Computed values

Compound	Space group	Case	Theory	Remark	Result	lab value
InYO2	P63/mmc	with the lattice vectors of InBiO2	DFT (r2SCAN)	without LO-TO splitting	highest zone-center phonon frequency 503 cm⁻¹	-
4H-Ag	P63/mmc	-1% biaxial strain in the (0001) plane	r2SCAN-L	-	density of states within about 0.2 eV of the Fermi level 0.279 states/eV per atom; mean Fermi velocity 13.75 10⁵ m/s; mean in-plane stress, positive in tension -1.735 GPa	-
Ti3Mo4	R3m	-	DFT-PBEsol	-	lowest optical phonon at the zone centre (negative if imaginary) 143.0 cm⁻¹; resistivity from phonons at 300 K (in the basal plane) 36.92 μΩ cm; resistivity from phonons at 300 K (along c) 37.71 μΩ cm; electron-phonon coupling constant λ 0.574; electrons' mean free path at 300 K 2.994 nm	-
MgHgSi2P4	I-4	-	PET-MAD-S 1.6+D3(BJ) (machine-learned potential)	-	elastic constant C44 52.95 GPa; Poisson's ratio (Hill average) 0.287; longitudinal speed of sound in a polycrystal 5.709 km/s; transverse speed of sound in a polycrystal 3.118 km/s; elastic Debye temperature 377.0 K	-
HfZr2Nb6Mo3	Cmmm	-	MACE-MPA-0 (machine-learned potential)	-	transverse speed of sound in a polycrystal 1.818 km/s; elastic Debye temperature 232.2 K	-
Au2NiAg3In2	C222	-	vdW-DF-cx	-	density of states within about 0.4 eV of the Fermi level 0.406 states/eV per atom; energy of mixing from AuAg2In and AuNi2In in the I-4m2 structure 37.22 meV/atom	-
Nb2TaVC4	R-3m	-	MACE-MPA-0 (machine-learned potential)	without LO-TO splitting	highest zone-center phonon frequency 684 cm⁻¹	-
ordered PbSe0.75Te0.25	Imm2	-	GW (G0W0@HSE06)	-	calculated smallest direct gap 1.582 eV	-
TaRu3Ge2	P4/mmm	+1.6% uniaxial deformation along [001], cell otherwise fixed	DFT (r2SCAN)	-	density of states within about 0.2 eV of the Fermi level 0.587 states/eV per atom; uniaxial stress, positive in tension 5.512 GPa	-
LiAgGa2Te4	I-4	uniaxial strain ε = +3.6% along [110]	PET-OMat-S (machine-learned potential)	-	volume 31.6 Å³ per atom	-
BaPdTe	I41md	-	hybrid DFT (HSE06)	-	calculated band gap 1.04 eV	-
HgCd5S4Te2	R3	-	DFT-PBEsol	-	formation energy -0.45 eV per atom	-
indium(III) sulfide	C2/m	(001) biaxial strain, ε = +1%	DFT (r2SCAN)	-	lowest optical phonon at the zone centre (negative if imaginary) 35.77 cm⁻¹; mean electronic relative permittivity 7.061; long-wavelength refractive index (mean over directions) 2.657	In2S3 (β, I41/amd): electronic permittivity 6.5 (300 K, n-type); In2S3 (γ, P-3m1): refractive index 2.84 (300 K, Sb-doped)
B3N2P	I-4m2	-	DFT (r2SCAN)	-	lowest optical phonon at the zone centre (negative if imaginary) 367.9 cm⁻¹; mean lattice thermal conductivity at 300 K 174.6 W/(m K); lattice thermal conductivity across the c axis at 300 K 197.1 W/(m K); mean lattice thermal conductivity at 300 K with a single isotope of each element 192.4 W/(m K)	-
WZnAl2	I-4m2	-	rMS-RPBEl	-	volume 14.6 Å³ per atom	-
In2GaAl3Se3S3	P31m	-	HSE06+D3	-	volume 25.2 Å³ per atom	-
Sr2AgAuAsPO8	Amm2	-	r2SCAN+D3(BJ)	-	volume 14.5 Å³ per atom	-
MgMnSn	P4/nmm	-	PET-OMat-S (machine-learned potential)	-	elastic Debye temperature 224.1 K	-
Zn2Y	Fd-3m	-	DFT (LDA)	-	calculated band gap 0.00 eV	-
Li2TlAlSe4	I-4	(001) in-plane biaxial strain of -3%, no out-of-plane cell relaxation	PET-OMAD-S (machine-learned potential)	-	energy relative to the unstrained cell 10.50 meV/atom; mean in-plane stress, positive in tension -2.436 GPa	-
cubic BaZrO3	Pm-3m	+2% uniaxial strain along [001]	DFT (LDA)	-	mean electronic relative permittivity 4.923; long-wavelength refractive index (mean over directions) 2.219; birefringence (extraordinary less ordinary index) -0.009	unstrained BaZrO3 (Pm-3m): electronic permittivity 4
Mo3IrRhAl3	P3m1	-	DFT (r2SCAN)	-	volume 15.6 Å³ per atom	-
scandium vanadate	Cmcm	-	HISS+SOC	-	calculated smallest direct gap 5.391 eV	ScVO4 (I41/amd): optical gap 3.49 eV (77 K, lowest band of the luminescence excitation spectrum)
ordered Ti2In0.5Ga0.5	C2/m	-	MS-B86bl	-	density of states within about 0.2 eV of the Fermi level 0.772 states/eV per atom	-